First-principles data

- orthorhombic CdSnO2 (Imma), constrained to the MgSnO2 lattice: PBE+D3(BJ) avg. NN distance rNN 2.194 Å, average distance from the Cd site to its 4 nearest neighbors 2.244 Å
- Ni2Fe2N (P4/mmm): PBEsol net magnetization 1.2 μB per atom
- rhombohedral Sn3PO4F3 (R3), -0.5% equibiaxial strain in (0001): LDA volume 16 Å3/atom [lab value: unstrained Sn3PO4F3 (R3): volume = 17.34 Å³/atom (diffraction)]
- orthorhombic ordered Sn0.75Si0.25O2 (Pmmm): r2SCAN+rVV10 directionally averaged hole effective mass (harmonic mean) 1.885 m0
- monoclinic SnSi2O6 (C2), -2.25% equibiaxial strain in (001): PBEsol maximum distance from Si to its first-shell neighbors 1.639 Å, εzz (z normal to the (001) plane) 0.927 %
- rock-salt PbTe (Fm-3m): GW (G0W0 from PBE) calculated E_gap 1.0 eV [lab value: band gap = 0.31 eV (direct)]
- tetragonal ordered InP0.2As0.8 (I-4): GFN1-xTB (tight binding) volume 28 Å3/atom
- Cs3BrI2 (C2/m), at 6 GPa: PBE+D3(BJ) (remark: doubtful) directionally averaged hole effective mass (harmonic mean) 0.793 m0